Q: What does HSE06 give for Hg3ZnS4 (Amm2) (at 2 GPa)?
A: The average volume per atom is 23.6 Å³/atom.

Task: estimate the rSCAN result for Lu3Zr (Pm-3m) (on the lattice of Sc3Zr).
Answer: density of states N(E) averaged over approximately E_F ± 0.2 eV 1.154 states/eV per atom and mean Fermi speed 2.900 10⁵ m/s

Task: estimate the PBEsol result for ordered In0.25Al0.75P0.75As0.25 (Pmm2) (-0.75% biaxial strain in the (001) plane).
Answer: total energy per atom referenced to zero strain 0.879 meV atom⁻¹ and avg. in-plane stress (+ = tension) -0.854 GPa

Q: What does HSE06 give for NbRu3 (P63/mmc) (on the lattice of VRu3)?
A: The min. optical phonon freq. at Γ (imag. as negative) is 66.09 1/cm.

Q: What does r2SCAN give for AlCu3 (Pmmm)?
A: The calculated energy gap is 0.00 eV.

Q: What does r2SCAN give for molybdenum diphosphide (C2/m) (at 3 GPa)?
A: The cell length a is 8.438 Å, the lattice parameter b is 3.148 Å, the unit-cell parameter c is 7.461 Å, the density is 6.065 g/cc, the avg. NN distance r_NN is 2.380 Å and the shortest P–neighbor distance in the first coordination shell is 2.185 Å.
Experiment gives MoP2 (C2/m) c = 7.472 Å (X-ray diffraction, on the paper's own axes).

Task: estimate the PBEsol result for Rh2CdGa3 (Fmmm).
Answer: bulk modulus B 125 GPa

Q: What does r2SCAN give for Al5AsSb4 (R3m) (+1.5% shear strain between [0001] and [11-20])?
A: The min. optical phonon freq. at Γ (imag. as negative) is 40.34 1/cm.

Task: estimate the PBEsol result for CuPd3 (I4/mmm).
Answer: density of states N(E) averaged over approximately E_F ± 0.2 eV 1.343 states/eV per atom and mean Fermi speed 2.450 10⁵ m/s

Q: What does r2SCAN+D3(BJ)-ATM give for PdCu (R-3m)?
A: The average volume per atom is 13.3 Å³/atom.
As measured, PdCu (Pm-3m) has a volume of 13.34 Å³/atom (diffraction).

Q: What does evGW0@r2SCAN give for MgF2 (Pbcn)?
A: The calculated energy gap is 12.57 eV.
Experiment gives MgF2 (P42/mnm) a band gap of 12.2 eV.

Task: estimate the PBEsol result for Ni4In7Sn (P-43m).
Answer: calculated energy gap 0.00 eV

Q: What does r2SCAN give for dizirconium silicide (I4/mcm)?
A: The cell length a is 6.632 Å, the unit-cell parameter c is 5.292 Å, the density is 6.008 g/cc and the avg. NN distance r_NN is 2.768 Å.
When it is measured, a = 6.612 Å (tetragonal) and the density is 6 g/cm³ (C16).

Q: What does r2SCAN give for Ba4AuZn (P4/mmm) (on the lattice of Ba4CuZn)?
A: The density of states N(E) averaged over approximately E_F ± 0.2 eV is 1.054 states/eV per atom.

Q: What does r2SCAN give for In2AlP2Sb (Cm)?
A: The formation energy is -0.37 eV/atom.

Task: estimate the HSE06 result for In2Al3GaAs4P2 (Cm) (at 2 GPa) (remark: without LO-TO splitting).
Answer: top zone-centre optical mode 402 1/cm

Q: What does r2SCAN give for B2Sc3N5 (R3m)?
A: The density is 3.402 g/cc, the avg. NN distance r_NN is 1.779 Å, the cell length a is 3.137 Å, the unit-cell parameter c is 38.92 Å and the average nearest-neighbor distance at the 4-coordinate B site is 1.790 Å.

Task: estimate the WC result for RhPdZnAl (P4mm) (on the lattice of RhPdZnGa).
Answer: density of states N(E) averaged over approximately E_F ± 0.2 eV 0.311 states/eV per atom and mean Fermi speed 5.865 10⁵ m/s

Task: estimate the r2SCAN+D3(BJ)-ATM result for BiSbOSe2 (Cmc21).
Answer: hole conductivity effective mass (directional harmonic mean) 0.505 m₀

Q: What does r2SCAN give for HfPdNiCu (Pmmm)?
A: The density is 11.84 g/cc, the avg. NN distance r_NN is 2.631 Å, the cell length a is 3.635 Å, the lattice parameter b is 3.804 Å, the unit-cell parameter c is 4.129 Å and the average nearest-neighbor distance at the 12-coordinate Pd site is 2.730 Å.

Task: estimate the HSE06 result for Mo2WTiSi4 (Pmm2).
Answer: density of states N(E) averaged over approximately E_F ± 0.2 eV 0.340 states/eV per atom

Task: estimate the r2SCAN result for ordered W0.5Mo0.5Ru (Pmmm).
Answer: aggregate shear-wave velocity V_S 3.088 km/s and θ_D from the mean sound velocity 420.0 K

Q: What does r2SCAN give for MgLaCu2 (Fm-3m)?
A: The average volume per atom is 20.3 Å³/atom.

Task: estimate the HSE06 result for LaInSe3 (Pnma).
Answer: calculated energy gap 1.61 eV

Task: estimate the HSE06 result for Ti2MoAlN2 (Imm2).
Answer: average volume per atom 11.9 Å³/atom

Task: estimate the PBEsol result for Zr2PtNiGe2 (P-4m2).
Answer: average volume per atom 17.9 Å³/atom

Q: What does r2SCAN give for SrCaSn4Se6 (C2/m)?
A: The formation energy is -1.04 eV/atom.

Task: estimate the PBEsol result for TiOs2Pb (Fm-3m).
Answer: min. optical phonon freq. at Γ (imag. as negative) 156.8 1/cm

Task: estimate the r2SCAN result for ordered In0.25Al0.75Bi (P3m1).
Answer: min. optical phonon freq. at Γ (imag. as negative) 24.04 1/cm

Task: estimate the SevenNet-l3i5 (machine-learned potential) result for Hf4N2AsSb (P-6m2) (remark: doubtful: it relaxed to a cell whose proportions differ from the given one's by over 8%).
Answer: elastic stiffness constant C44 50.03 GPa, Poisson's ratio (Hill) 0.360, polycrystalline longitudinal sound velocity 4.414 km/s, aggregate shear-wave velocity V_S 2.064 km/s and θ_D from the mean sound velocity 274.3 K

Task: estimate the r2SCAN+SOC result for Cs2MnF2Cl4 (I4/mmm).
Answer: calculated energy gap 1.44 eV

Task: estimate the PBEsol result for Ba2ZnGe (R3m).
Answer: Voigt–Reuss–Hill shear modulus 10.61 GPa, VRH Young's modulus 27.25 GPa, elastic stiffness constant C11 61.48 GPa, elastic stiffness constant C12 12.66 GPa, elastic stiffness constant C13 4.84 GPa and elastic stiffness constant C33 32.79 GPa